Calculated properties

compound; symmetry; case; theory; remark; result; experimental value
SrO; P63/mmc; started as wurtzite; GGA-PBEsol; -; energy relative to the P63/mmc structure -7.38 meV/atom; -
hunchunite (Au2Pb); -; under biaxial strain of +1.6% in the (001) plane; LDA; doubtful: the k-mesh, or the interpolation on it, may be too coarse; "energy relative to the unstrained cell 3.938 meV/atom; mean in-plane stress, positive in tension 1.903 GPa"; -
PdPb4; Ccce; -0.5% uniaxial strain along [010]; GGA-PBEsol; doubtful; "density of states within about 0.2 eV of the Fermi level 0.505 states/eV per atom; energy relative to the unstrained cell 0.156 meV/atom"; -
cubic LaAlO3; Pm-3m; -; GW (G0W0 from PBE); -; theoretical band gap 4.70 eV; LaAlO3 (perovskite, R-3c): band gap 5.6 eV
Cd3 Mg1 O6 Zn2; P31m; uniaxial strain ∥ [11-20]: +1%; GGA-PBEsol; without LO-TO splitting; highest zone-center phonon frequency 539 cm⁻¹; -
Hg1 Mg2 Se1 Te2; P3m1; (0001)-plane biaxial strain: +2.4%, cell clamped out of plane; GGA-PBEsol; -; "energy relative to the unstrained cell 10.28 meV/atom; mean in-plane stress, positive in tension 2.099 GPa"; -
wurtzite CuCl; P63mc; -; GGA-PBE; -; bulk modulus 49 GPa; CuCl (F-43m): bulk modulus 38.1 GPa (powder, high-pressure neutron diffraction)
Ge1 O6 Si1 Sn1; P2; -; GGA-PBE; -; "lattice constant a 5.419 Å; lattice constant b 6.055 Å; lattice constant c 5.548 Å; density 3.272 g/cm³; mean distance to the nearest neighbour 1.711 Å; β of the conventional cell 118.4 °"; -
ordered VSn0.5Ge0.5; Pmmm; -; PET-OMat-S (machine-learned potential); without LO-TO splitting; highest zone-center phonon frequency 322 cm⁻¹; -
Hf1 Mo1 Pt8; P-1; uniaxial strain ∥ [001]: +2.4%; GGA-PBEsol; -; "lattice constant a 4.805 Å; lattice constant b 4.816 Å; lattice constant c 7.539 Å; density 19.70 g/cm³; mean distance to the nearest neighbour 2.738 Å; shortest distance from Mo to its first shell of neighbours 2.748 Å"; -
Ga2AlAs3; Imm2; +2% biaxial strain in the (001) plane; HSE06@PBE; -; theoretical smallest direct gap 1.392 eV; -
SnGeSi2O8; Cmmm; at 15 GPa; GGA-PBEsol; -; "longest distance from O to its first shell of neighbours 2.170 Å; change in volume -5.199 %"; -
Cu6 Pt1 Rh1; P-6m2; -; PET-OMat-S (machine-learned potential); without LO-TO splitting; highest zone-center phonon frequency 240 cm⁻¹; -
Li3 O6 Sb1 Zn2; C2/m; -; r²SCAN; doubtful: it includes the strain energy of another functional's geometry; formation energy -1.93 eV per atom; -
ordered Rb0.5Na0.5PbCl3; P4/mmm; -; HSEsol; -; theoretical band gap 2.23 eV; -
ordered Ga0.4Al0.6P0.8As0.2; R3m; -; r²SCAN; -; volume 20.9 Å³ per atom; -